Calculated properties

trigonal TiSbI (space group P3m1, No. 156), under 1 GPa by r2SCAN+rVV10 -> volume 27.6 A^3/atom
ZnGeN2 (space group P-6m2) by RPBE+D3 -> volume 13.0 A^3/atom [observed: ZnGeN2 (Pna21): volume = 11.40 Å³/atom (diffraction)]